Computed values

When In2GeSiO7 (space group C2/m) (C2/m order with 100% unlike pairs) is calculated with MACE-MPA-0 (machine-learned potential), the G_Hill is 50.65 GPa, the isotropic Young's modulus in the Voigt–Reuss–Hill (VRH) scheme is 134.2 GPa, the highest zone-center phonon frequency of the computed cell is 1005 cm⁻¹, the ΔE vs. Cm order is -0.038 meV per atom, the Poisson's ratio (Voigt–Reuss–Hill average) is 0.325 and the longitudinal wave speed cL in a polycrystal is 6.148 km/s.
We ran r2SCAN on rock-salt PbTe (space group Fm-3m) and found that its G_Hill is 26.80 GPa, its isotropic Young's modulus in the Voigt–Reuss–Hill (VRH) scheme is 66.71 GPa, its elastic constant C11 is 117.7 GPa, its elastic constant C12 is 6.41 GPa and its elastic constant C44 is 15.64 GPa. When it is measured, the shear modulus is 22 GPa (cubic, 293 K, polycrystal average from single-crystal data), the Young's modulus is 56 GPa (cubic, polycrystal, 293 K), the C11 is 104 GPa (rock salt, 300 K), the C12 is 7.64 GPa (single crystal, 303.2 K) and the C44 is 13 GPa (302 K, ultrasonic pulse-echo).
We ran SevenNet-0 (machine-learned potential) on Sr2TiPbO6 (space group P4/mmm) and found that its G_Hill is 74.96 GPa, its isotropic Young's modulus in the Voigt–Reuss–Hill (VRH) scheme is 188.7 GPa, its elastic constant C11 is 249.0 GPa, its elastic constant C12 is 67.97 GPa, its elastic constant C13 is 70.28 GPa and its elastic constant C33 is 257.1 GPa.
We ran LDA on AlSb (space group F-43m) and found that its G_Hill is 30.53 GPa, its isotropic Young's modulus in the Voigt–Reuss–Hill (VRH) scheme is 77.54 GPa, its elastic constant C11 is 84.22 GPa, its elastic constant C12 is 42.08 GPa and its elastic constant C44 is 39.15 GPa. In the lab, it shows a shear modulus of 31.9 GPa, a Young's modulus of 79.4 GPa (zincblende, isotropic polycrystal average), a C11 of 87.65 GPa, a C12 of 44.27 GPa (single crystal, 300 K) and a C44 of 41.55 GPa (sphalerite, 300 K, ultrasonic wave propagation).
We ran MACE-MPA-0 (machine-learned potential) on CsKCdSe2 (space group P-4m2) and found that its G_Hill is 8.84 GPa, its isotropic Young's modulus in the Voigt–Reuss–Hill (VRH) scheme is 23.24 GPa, its elastic constant C11 is 31.52 GPa, its elastic constant C12 is 11.87 GPa, its elastic constant C13 is 15.32 GPa and its elastic constant C33 is 43.78 GPa.
When Ba2RuSnO6 (space group P4/mmm) is calculated with MACE-MPA-0 (machine-learned potential), the G_Hill is 74.02 GPa, the isotropic Young's modulus in the Voigt–Reuss–Hill (VRH) scheme is 189.1 GPa, the Poisson's ratio (Voigt–Reuss–Hill average) is 0.278, the longitudinal wave speed cL in a polycrystal is 5.883 km/s, the aggregate shear-wave velocity VS is 3.264 km/s and the Debye temperature derived from elastic moduli is 447.9 K.
When SnSi3CGe3 (space group Cm) is calculated with GFN1-xTB (tight binding), the G_Hill is 40.68 GPa, the isotropic Young's modulus in the Voigt–Reuss–Hill (VRH) scheme is 106.8 GPa, the Poisson's ratio (Voigt–Reuss–Hill average) is 0.312, the empirically estimated Vickers hardness is 6.143 GPa, the longitudinal wave speed cL in a polycrystal is 5.775 km/s and the aggregate shear-wave velocity VS is 3.019 km/s.
When ZrRuNiSi2 (space group I-4m2) is calculated with MACE-MPA-0 (machine-learned potential), the G_Hill is 83.29 GPa, the isotropic Young's modulus in the Voigt–Reuss–Hill (VRH) scheme is 218.9 GPa, the elastic constant C11 is 273.4 GPa, the elastic constant C12 is 128.9 GPa, the elastic constant C13 is 164.1 GPa and the elastic constant C33 is 323.6 GPa.
We ran PET-OMat-S (machine-learned potential) on MgCoO2 (space group P3m1) (remark: not the ground state) and found that its G_Hill is 35.71 GPa, its isotropic Young's modulus in the Voigt–Reuss–Hill (VRH) scheme is 97.45 GPa, its elastic constant C11 is 177.6 GPa, its elastic constant C12 is 106.1 GPa, its elastic constant C13 is 93.37 GPa and its elastic constant C33 is 146.8 GPa.
We ran PET-OMat-S (machine-learned potential) on Ta2WOs (space group Fm-3m) and found that its G_Hill is 126.2 GPa, its isotropic Young's modulus in the Voigt–Reuss–Hill (VRH) scheme is 327.0 GPa, its elastic constant C11 is 460.2 GPa, its elastic constant C12 is 169.0 GPa, its elastic constant C44 is 114.8 GPa and its Poisson's ratio (Voigt–Reuss–Hill average) is 0.295.
When VFeSb (space group F-43m) (on the lattice of NbFeSb) is calculated with PET-OMat-S (machine-learned potential), the G_Hill is 42.94 GPa, the isotropic Young's modulus in the Voigt–Reuss–Hill (VRH) scheme is 112.6 GPa, the elastic constant C11 is 203.5 GPa, the elastic constant C12 is 47.60 GPa, the elastic constant C44 is 28.14 GPa and the Poisson's ratio (Voigt–Reuss–Hill average) is 0.311.
We ran PBE on ordered CuGa0.5Al0.5O2 (space group P-3m1) (on the lattice of Cu2InAlO4) and found that its G_Hill is 52.90 GPa, its isotropic Young's modulus in the Voigt–Reuss–Hill (VRH) scheme is 133.5 GPa, its elastic constant C11 is 143.2 GPa, its elastic constant C12 is 49.20 GPa and its elastic constant C13 is 43.30 GPa.
When Ga2Al3BP6 (space group P3m1) is calculated with PET-OMAD-S (machine-learned potential), the G_Hill is 44.33 GPa, the isotropic Young's modulus in the Voigt–Reuss–Hill (VRH) scheme is 113.6 GPa, the elastic constant C11 is 142.7 GPa, the elastic constant C12 is 60.62 GPa, the elastic constant C13 is 45.58 GPa and the elastic constant C33 is 194.7 GPa.
When RuRhAl (space group Pmmm) is calculated with SevenNet-0 (machine-learned potential), the G_Hill is 35.09 GPa, the isotropic Young's modulus in the Voigt–Reuss–Hill (VRH) scheme is 99.20 GPa, the Poisson's ratio (Voigt–Reuss–Hill average) is 0.413, the longitudinal wave speed cL in a polycrystal is 5.651 km/s, the aggregate shear-wave velocity VS is 2.172 km/s and the Debye temperature derived from elastic moduli is 284.2 K.
We ran EAM (force field) on PtFe4 (space group I4/mmm) and found that its G_Hill is 86.41 GPa and its isotropic Young's modulus in the Voigt–Reuss–Hill (VRH) scheme is 228.0 GPa.
We ran PBEsol on Mg4CuGaO6 (space group P2/m) and found that its G_Hill is 83.96 GPa, its isotropic Young's modulus in the Voigt–Reuss–Hill (VRH) scheme is 211.3 GPa, its Poisson's ratio (Voigt–Reuss–Hill average) is 0.258, its longitudinal wave speed cL in a polycrystal is 7.397 km/s and its aggregate shear-wave velocity VS is 4.222 km/s.